Calculated properties

PBE0 gives half-Heusler RuVSb a calculated lowest direct bandgap of 2.521 eV.
MS1 predicts that ScSr$_{2}$O$_{3}$Cl (P4/nmm) (-1.5% axial strain in the [110] direction) has a calculated lowest direct bandgap of 4.843 eV.
In the lab, unstrained Ta2O5 (Amm2) shows a band gap of 4.0 eV (powder, diffuse reflectance). HISS+SOC predicts that tantalum pentoxide (Cmmm) (+1.2% shear, axes [100] and [010]) has a calculated lowest direct bandgap of 4.989 eV.
DD-r²SCANH gives RbIrS2 (R3m, No. 160) (lattice fixed to that of CsIrS2) a calculated lowest direct bandgap of 2.321 eV.
HSE06 predicts that RbCsH$_{4}$N$_{2}$ (Pm) ((001) in-plane biaxial strain of -3%) has a calculated lowest direct bandgap of 3.368 eV.
DD-r²SCANH predicts that the cesium sodium silver fluoride Cs$_{2}$Na$_{3}$AgF$_{6}$ (C2) has a calculated lowest direct bandgap of 7.842 eV.
B1WC predicts that TiRhAs (F-43m) has a calculated lowest direct bandgap of 2.460 eV.
EV93 predicts that yttrium(III) selenide (C2/m) ((001) in-plane biaxial strain of -3%) has a calculated lowest direct bandgap of 2.029 eV.
r²SCAN+D3(BJ) gives AsSb$_{3}$Se$_{4}$Te$_{2}$ (Pm) a calculated lowest direct bandgap of 0.387 eV.
PBEsol gives Ag$_{2}$SiSe$_{3}$ (C2/c) (remark: doubtful: the gap is so narrow that the bands may be crossed or inverted) a calculated lowest direct bandgap of 0.068 eV.
As measured, unstrained CuAlSe2 (I-42d) has a band gap of 2.67 eV (direct). LDA gives CuAu-ordered copper aluminum diselenide (P$\bar{4}$m2) (+1.6% axial strain in the [110] direction) a calculated lowest direct bandgap of 0.969 eV.
Measurements on MgSe (zinc blende, F-43m) find a band gap of 4.05 eV (300 K). LDA gives magnesium selenide (R3m) a calculated lowest direct bandgap of 2.554 eV.